First-principles data

Q: What does r2SCAN+U give for FeSc<sub>2</sub>TiO<sub>6</sub> (iron scandium titanium oxide) (No. 1)?
A: The volume is 11 Å³ per atom.

Task: estimate the r²SCAN result for La<sub>2</sub>TmCuS<sub>5</sub> (lanthanum thulium copper sulfide) (No. 36).
Answer: volume 22 Å³ per atom

Q: What does r2SCAN+U+rVV10 give for MnPa<sub>6</sub>Cl<sub>15</sub> (manganese protactinium chloride) (No. 42)?
A: The volume is 29 Å³ per atom.

Q: What does r2SCAN+U give for Li<sub>2</sub>Cr<sub>5</sub>(PO<sub>4</sub>)<sub>4</sub> (No. 2)?
A: The volume is 12 Å³ per atom.

Q: What does r²SCAN give for MnCoB<sub>2</sub> (manganese cobalt boride) (No. 11)?
A: The volume is 8 Å³ per atom.

Q: What does r2SCAN+rVV10 give for C<sub>14</sub>H<sub>16</sub>CoN<sub>6</sub>O<sub>4</sub>S<sub>2</sub> (No. 2)?
A: The volume is 10 Å³ per atom.
Experiment gives C14H16CoN6O4S2 (P-1) a volume of 10.72 Å³/atom (100 K, diffraction).

Task: estimate the r2SCAN+U result for Sr2HoCu2GaO7 (Ima2).
Answer: volume 13 Å³ per atom

Task: estimate the r²SCAN result for LaCuAu (P-6m2).
Answer: volume 23 Å³ per atom

Task: estimate the r²SCAN result for Ba<sub>3</sub>WN<sub>4</sub> (barium tungsten nitride) (No. 31).
Answer: volume 22 Å³ per atom

Q: What does r²SCAN give for BaZrSi<sub>2</sub>O<sub>7</sub> (No. 14)?
A: The volume is 14 Å³ per atom.

Task: estimate the r²SCAN result for Hf2FePd9 (P4/mmm).
Answer: volume 15 Å³ per atom

Q: What does r²SCAN give for CsRb<sub>2</sub>OsO<sub>4</sub> (cesium rubidium osmium oxide) (No. 119)?
A: The volume is 21 Å³ per atom.

Task: estimate the r²SCAN result for MgRuF<sub>6</sub> (magnesium ruthenium fluoride) (No. 148).
Answer: volume 13 Å³ per atom

Task: estimate the r²SCAN result for PdPb<sub>2</sub> intermetallic (No. 140).
Answer: volume 24 Å³ per atom
When it is measured, the volume is 22.95 Å³/atom (diffraction).

Task: estimate the r²SCAN result for Ni2MnIn (Fm-3m).
Answer: volume 14 Å³ per atom
When it is measured, the volume is 14.01 Å³/atom (diffraction).

Q: What does r²SCAN give for FePdCu intermetallic (No. 11)?
A: The volume is 13 Å³ per atom.